SnPt2SSe5 [Cm], sheet, 1 layer by vdW-DF-cx (remark: doubtful) -> E$_{vac}$ − E$_{VBM}$ 5.57 eV
body-centered tetragonal indium metal by MACE-MPA-0 (machine-learned potential) (remark: doubtful) -> average volume per atom 27.2 Å^3/atom; vs measured: volume 25.49 Å³/atom (diffraction)